Simulation summary

| Crystal | Symmetry | System | Method | Remark | Calculated VBM–CBM gap [eV] | observed |
|---|---|---|---|---|---|---|
| SrMg2P2O8 | R-3 | - | r2SCAN | - | 6.37 | - |
| ReGaSi | P4/nmm | - | HSE06 | - | 0.78 | - |
| Pd2Ni4Zn5Cd | I4/mmm | - | HSE06 | - | 0.00 | - |
| GaSb | Pa-3 | - | HSE06 | - | 0.00 | GaSb (zincblende, F-43m): band gap = 0.75 eV (300 K) |
| SnMoS4 | Cm | +3% biaxial strain in the (100) plane | TM | - | 0.00 | - |
| Sc2AlSiGe | Imm2 | - | PBEsol | - | 0.00 | - |
| wurtzite BeSe | - | - | HSE06+D3(BJ) | - | 4.10 | BeSe (F-43m): band gap = 4.2 eV |
| Ta2Si | I4/mcm | +2.4% (110) biaxial strain, out-of-plane dimension fixed | HSE06 | - | 0.00 | unstrained Ta2Si (I4/mcm): band gap = 0 eV (metallic, no gap) |
| Cd2Hg2SSeTe2 | Amm2 | - | r2SCAN | doubtful: the gap is so narrow that the bands may be crossed or inverted | 0.11 | - |
| anatase TiO2 | - | -0.8% [001] uniaxial strain | GLLB-SC | - | 4.24 | unstrained TiO2 (anatase, I41/amd): band gap = 3.2 eV |
| Hf3Zr2S6Se4 | P3m1 | - | HISS | - | 1.20 | - |
| Cu2CdSiS2Se2 | Fmm2 | under an applied pressure of 0.5 GPa | DSH | - | 2.38 | - |
| Hf4N3 | I4/mmm | - | LDA | - | 0.00 | - |
| Au4InSn3 | Pmm2 | using the Au4AgSn3 cell parameters | LDA | doubtful: it relaxed to a cell whose proportions differ from the given one's by over 8% | 0.00 | - |
| Ru5Pt | P-62m | - | BEEF-vdW | - | 0.00 | - |
| CaLaZn3In | P3m1 | - | PBEsol+SOC | - | 0.00 | - |
| GaAsSiTe | P3m1 | - | evGW@r2SCAN | - | 1.03 | - |
| Ag2Cu2TiTe4 | I-42m | -1.5% biaxial strain in the (001) plane | r2SCAN0 | - | 2.44 | - |
| Mn2Pb | P63/mmc | - | HSE06 | - | 0.00 | - |
| TiAu4Al3 | P4/mmm | - | PBEsol | - | 0.00 | - |
| IrCuPt4 | I422 | - | MS-PBEl | - | 0.00 | - |
| BeZnGe2As4 | I-4 | ε = +1% along [110], all other strain components zero | HSE06 | - | 1.22 | - |
| Ba4SiP | P4/mmm | - | r2SCAN+SOC | - | 0.00 | - |
| BaS3 | P-42_1m | (001) plane strained biaxially by +1% | HSE06 | - | 2.50 | BaS3 (P-421m): band gap = 2.6 eV (film, 295 K, optical transmission) |